At the hybrid DFT (HSE06) level, Cl (CN = 4) neighboring Ti and Si (Y2O3 host, Δμ(O) = −4 eV) shows an optical trap depth E_opt for the first electron of 3.57 eV and an E_B of 0.489 eV. At the hybrid DFT (HSE06) level, Na2SiTeO6 (P-1, #2) shows a computed E_g^dir of 4.55 eV. At the DFT (r2SCAN) level, a (001)-oriented surface of radium rhodium germanide RaRhGe (Pnma, #62) shows an electron work function of 1.96 eV. According to VASP (PBEsol with hybrid band edges), GaAs containing 10^17 Zn atoms/cm³, grown at 1000 °C and anion richness 0.6 (0 = anion-poor, 1 = anion-rich) has a log₁₀ of the hole density in cm⁻³ of 16.96, a base-10 logarithm of the compensating charge per cubic centimeter of 15.83, a log10 of the solubility limit in cm⁻³ of 20.44 and a supersaturation Δμ of -1.61 eV. At the DFT (r2SCAN) level, the (0001) surface of PrAuSi (P63/mmc) shows a surface formation energy of 1.41 J/m². According to VASP (PBEsol), Ge grown at 900 °C and doped with Ga to 10^20.06 cm⁻³ (remark: an upper limit) has a base-10 logarithm of the compensating charge per cubic centimeter of 12. According to DFT (r2SCAN), Sc3MgNi2Ag (P4/nmm) has a formation energy from the elements of -0.33 eV atom⁻¹. According to VASP (PBEsol), InP doped with cadmium to a concentration of 1×10¹⁵ cm⁻³ at a strain of +0.53% has a BE of 36.9 meV, a r.m.s. radius of 2.77 nm and a freeze-out temperature of 71.9 K. As measured, ScCu2Ga (Fm-3m) has a volume of 14.59 Å³/atom (diffraction). According to DFT (r2SCAN), L21 ScCu2Ga has a volume of 14.4 Å^3/atom. According to hybrid DFT (HSE06), Ba2PtO (P63/mmc) has a computed band gap E_g of 1.68 eV. At the DFT (r2SCAN) level, rhombohedral BaTiO3 (R3m) shows a donor level depth E_C − E_D (hydrogenic model) of 34.28 meV, an a_B* of a hydrogen-like donor of 5.4 Å and a static dielectric constant for point-charge screening of 37.5. When YAlO3 (perovskite, Pnma) is measured, the density is 5.35 g/cm³ (from unit-cell volume). At the DFT (r2SCAN) level, the yttrium aluminum oxide YAlO3 (R-3c, #167) shows a density of 5.39 g cm⁻³, an energy above the lowest-energy combination of other phases of 26 meV atom⁻¹ and a cohesive energy of 6.86 eV atom⁻¹. At the DFT (r2SCAN) level, Th4C3O (Pm-3m, #221) shows a magnetization M of 0.00 μB/atom. At the DFT (PBE) level, Ba2Ir3PtSn4 (P4mm) shows a magnetization M of 0.00 μB/atom. At the DFT (r2SCAN) level, the sodium lutetium oxide NaLuO2 (C2/m, #12) shows a computed band gap E_g of 4.49 eV. According to HSE06 defect energies in mass-action equilibrium, GaSe containing 10^16 Zn atoms/cm³, grown at 450 °C and anion richness 0.9 (0 = anion-poor, 1 = anion-rich) has a log₁₀ of the hole density in cm⁻³ of 15.10. At the DFT (PBE) level, the copper zinc telluride CuZn3Te4 (P-43m, #215) shows a formation energy from the elements of -0.33 eV atom⁻¹. At the DFT (r2SCAN) level, Re3Ga2 intermetallic (P-3m1, #164) shows a density of 15.45 g cm⁻³, a cohesive energy of 5.50 eV atom⁻¹ and a density of states at the Fermi level of 0.81 per eV per atom. At the DFT code (PBE, 216 sites) level, NV⁻ in 3C-SiC with side Sn and back Sn shows an axial zero-field splitting of 1098 MHz, an E of 57.4 MHz and a ¹³C dipolar hyperfine coupling b at C1 of 17.2 MHz. At the optB86b-vdW level, a (001)-oriented surface of bismuth iodide BiI3 (Cmcm, #63) shows a surface formation energy of 0.14 J/m². According to DFT (r2SCAN), the tantalum sulfide Ta3S2 (Aem2, #39) has a magnetization M of 0.00 μB/atom. According to r2SCAN+rVV10, a rhombohedral MoS2(0001) slab has a surface formation energy of 0.19 J/m². According to r2SCAN+rVV10, the yttrium bismuth chloride YBiCl6 (R3, #146) has a magnetization M of 0.00 μB/atom. At the DFT (r2SCAN) level, Cs2Rb6Sb2O9 (C2/m, #12) shows a formation energy from the elements of -1.59 eV atom⁻¹. According to r2SCAN+rVV10, the zinc indium niobium oxide Zn2InNbO6 (R3, #146) has a magnetization M of 0.00 μB/atom. At the DFT code (r2SCAN, Freysoldt) level, a 4-coordinated vacancy neighboring one dopant atom in Y-doped polar HfO2 for Δμ(O) = −4.5 eV shows a trap depth E_t for the first electron of 2.10 eV, an effective Hubbard U of the defect of 0.461 eV and an E_B of 0.695 eV. According to DFT (r2SCAN), GdLu2Cd3 intermetallic (Cmcm, #63) has a site magnetic moment (max.) of 7.38 Bohr magnetons, a net magnetization of 0.63 T, an abs((N_↑ − N_↓)/(N_↑ + N_↓)) at E_F of 25 % and a magnetic energy difference ΔE = E_other − E_FM (lowest-energy other order) of 17 meV per magnetic atom. At the r2SCAN+rVV10 level, Cs2YbI2Br2 (I4/mmm, #139) shows a computed E_g^dir of 1.13 eV. At the RPBE against the same mixture level, InTiAsO6 (P312) (compare: mixture) shows an energy above the competing-phase mixture (RPBE) of 77 meV atom⁻¹. According to r2SCAN+rVV10, PtIrCl7F (C2, #5) has a density of 4.68 g cm⁻³, an energy above the lowest-energy combination of other phases of 34 meV atom⁻¹ and a cohesive energy of 3.13 eV atom⁻¹. According to DFT (PBE), the (110) surface of Ti2Ta (I4/mmm) has a surface formation energy of 2.00 J/m². At the DFT (r2SCAN) level, the lithium barium silver phosphide Li3Ba4AgP2 (R3m, #160) shows a magnetization M of 0.11 μB/atom.